Simulation summary

8H hexagonal perovskite Ta3Ba4LiO12 was studied in HSEsol (remark: of the electrons alone, at long wavelengths), where its optical refractive index equals 2.05 and its optical anisotropy Δn equals 0.0560.
ErFeO3 (space group Pnma) was studied in B3LYP (remark: of the electrons alone, at long wavelengths), where its optical refractive index equals 2.29 and its optical anisotropy Δn equals 0.0642.
Within RPBE, InI (space group Cmcm) (remark: it relaxed far from the starting structure; of the electrons alone, at long wavelengths) is found to have an optical refractive index of 2.05 and an optical anisotropy Δn of 0.544.
weissbergite (TlSbS2) (space group P-1) was studied in BLYP (remark: of the electrons alone, at long wavelengths), where its optical refractive index equals 2.57 and its optical anisotropy Δn equals 0.988.
MgTe2O5 (space group Pbcn, orthorhombic) was studied in revPBE+D3 (remark: of the electrons alone, at long wavelengths), where its optical refractive index equals 2.15 and its optical anisotropy Δn equals 0.176.
When YAlO3 (Pnma) is measured, the refractive index is 1.938 (at 589 nm) and the size of the birefringence is 0.017 (single crystal, at 589 nm). yttrium orthoaluminate (space group Pnma, orthorhombic) was studied in revPBE+D3 (remark: of the electrons alone, at long wavelengths), where its optical refractive index equals 2.03 and its optical anisotropy Δn equals 0.0356.
Measurements on GaAs (F-43m) find a refractive index of 3.3 (below the gap). Within r²SCAN, zinc-blende GaAs (space group F-43m) (on the r2SCAN+D4 structure) (remark: of the electrons alone, at long wavelengths) is found to have an optical refractive index of 3.38 and an optical anisotropy Δn of 0.000.
Experiment gives Mg2Sn (Fm-3m) a refractive index of 4.2 (at 550 nm, approximate value). antifluorite Mg2Sn (space group Fm-3m) was studied in HSE (remark: of the electrons alone, at long wavelengths), where its optical refractive index equals 3.96 and its optical anisotropy Δn equals 0.000.
BiSbTeSe2 (space group R3m) was studied in DFT-LDA (remark: of the electrons alone, at long wavelengths), where its optical refractive index equals 6.08 and its optical anisotropy Δn equals 0.936.
In experiments on ZnWO4 (P2/c), the refractive index is 2.19 (single crystal, at 633 nm). ZnWO4 (space group P2/c) was studied in r²SCANh (remark: of the electrons alone, at long wavelengths), where its optical refractive index equals 2.15 and its optical anisotropy Δn equals 0.148.
Within HSEsol, In2Te3 (space group Imm2) (remark: of the electrons alone, at long wavelengths) is found to have an optical refractive index of 2.97 and an optical anisotropy Δn of 0.0238.
Measurements on InP (F-43m) find a refractive index of 3.22 (at 1239 nm). Within GGA-PBEsol, cubic indium phosphide (space group F-43m, cubic) (remark: of the electrons alone, at long wavelengths) is found to have an optical refractive index of 3.40 and an optical anisotropy Δn of 0.000.
Experiment gives Li2B4O7 (I41cd) a refractive index of 1.554 (at 589 nm, least principal value) and a size of the birefringence of 0.055 (at 1014 nm). Within r²SCAN, lithium tetraborate (space group I41cd, tetragonal) (remark: of the electrons alone, at long wavelengths) is found to have an optical refractive index of 1.59 and an optical anisotropy Δn of 0.0520.
Within B3LYP, indium(I) bromide (space group Cmcm, orthorhombic) (remark: it relaxed far from the starting structure; of the electrons alone, at long wavelengths) is found to have an optical refractive index of 1.66 and an optical anisotropy Δn of 0.399.
As measured, KBr (Fm-3m) has a refractive index of 1.56 (at 587.6 nm, 295 K). rock-salt potassium bromide (space group Fm-3m, cubic) was studied in PBE+D3 (remark: of the electrons alone, at long wavelengths), where its optical refractive index equals 1.60 and its optical anisotropy Δn equals 0.000.
Experiment gives GdScO3 (Pnma) a refractive index of 2.17 (film, ellipsometry at 400 nm). perovskite gadolinium scandate was studied in B3LYP (remark: of the electrons alone, at long wavelengths), where its optical refractive index equals 2.05 and its optical anisotropy Δn equals 0.0506.
Within HSE, green phase CuTm2BaO5 (remark: of the electrons alone, at long wavelengths) is found to have an optical refractive index of 2.04 and an optical anisotropy Δn of 0.0529.
Measurements on C (Fd-3m) find a refractive index of 2.417 (diamond, visible light). Measurements on C (graphite, P63/mmc) find a size of the birefringence of 0.5 (single crystal). Within r²SCAN with independent particles and G0W0's gap, at 589 nm, carbon (space group Fd-3m, cubic) (on the r2SCAN structure) is found to have an optical refractive index of 2.28 and an optical anisotropy Δn of 0.000.
When GaS (P63/mmc) is measured, the refractive index is 2.715 (at 633 nm). beta-gallium(II) sulfide was studied in RPBE (remark: it relaxed far from the starting structure; of the electrons alone, at long wavelengths), where its optical refractive index equals 2.19 and its optical anisotropy Δn equals 0.675.
Experiment gives MgS (Fm-3m) a refractive index of 2.271 (B1, at 589 nm). Within HSE, B1 magnesium sulfide (on the r2SCAN structure) (remark: on the structure from r²SCAN, of the electrons alone, at long wavelengths) is found to have an optical refractive index of 2.23 and an optical anisotropy Δn of 0.000.
As measured, BaO (Fm-3m) has a refractive index of 1.98 (rock-salt, at 589 nm). Within GGA-PBEsol, rock-salt barium oxide (space group Fm-3m, cubic) (on the r2SCAN structure) (remark: on the structure from r²SCAN, of the electrons alone, at long wavelengths) is found to have an optical refractive index of 2.06 and an optical anisotropy Δn of 0.000.
Experiment gives NaBrO3 (P213) a refractive index of 1.611 (cubic, at 694.3 nm). sodium bromate (space group P213, cubic) was studied in revPBE (remark: of the electrons alone, at long wavelengths), where its optical refractive index equals 1.58 and its optical anisotropy Δn equals 0.000.
scheelite-type barium molybdate (space group I41/a, tetragonal) (on the r2SCAN structure) was studied in r²SCAN with independent particles and HSE06's gap, at long wavelengths, where its optical refractive index equals 1.94 and its optical anisotropy Δn equals 0.0297.
Within r²SCAN+U with independent particles and r²SCAN+U's gap, at 589 nm, spinel cobalt chromite (on the r2SCAN+U structure) is found to have an optical refractive index of 2.43 and an optical anisotropy Δn of 0.000.
Experiment gives CaMoO4 (I41/a) a refractive index of 1.974 (powellite, tetragonal, at 589 nm) and a size of the birefringence of 0.011 (powellite, at 589 nm). Within HSE, powellite (calcium molybdate) (remark: of the electrons alone, at long wavelengths) is found to have an optical refractive index of 1.87 and an optical anisotropy Δn of 6.11e-05.
barium zinc tungstate (space group Fm-3m, cubic) was studied in HSE (remark: of the electrons alone, at long wavelengths), where its optical refractive index equals 2.08 and its optical anisotropy Δn equals 0.000.
Experimentally, PbS (Fm-3m) has a refractive index of 4.29 (at 619.9 nm). B1 lead sulfide was studied in PBE+D3 (remark: of the electrons alone, at long wavelengths), where its optical refractive index equals 4.14 and its optical anisotropy Δn equals 0.000.
Within DFT-LDA, ilmenite-type nickel titanate (remark: of the electrons alone, at long wavelengths) is found to have an optical refractive index of 3.63 and an optical anisotropy Δn of 0.296.
Within revPBE+D3, brown phase CuNd2BaO5 (remark: of the electrons alone, at long wavelengths) is found to have an optical refractive index of 2.35 and an optical anisotropy Δn of 0.107.
Experimentally, RbMnF3 (Pm-3m) has a refractive index of 1.483. Within PBE+U, perovskite rubidium manganese fluoride (remark: of the electrons alone, at long wavelengths) is found to have an optical refractive index of 1.54 and an optical anisotropy Δn of 0.000.
In experiments on PbMoO4 (I41/a), the refractive index is 2.362 (scheelite, at 589 nm) and the size of the birefringence is 0.12 (wulfenite, single crystal, at 589 nm). wulfenite (lead molybdate) (space group I41/a, tetragonal) was studied in r²SCAN (remark: of the electrons alone, at long wavelengths), where its optical refractive index equals 2.21 and its optical anisotropy Δn equals 0.0872.
Experiment gives BaWO4 (I41/a) a refractive index of 1.84. scheelite-type barium tungstate (space group I41/a, tetragonal) was studied in PBE+D3 (remark: of the electrons alone, at long wavelengths), where its optical refractive index equals 1.85 and its optical anisotropy Δn equals 0.000225.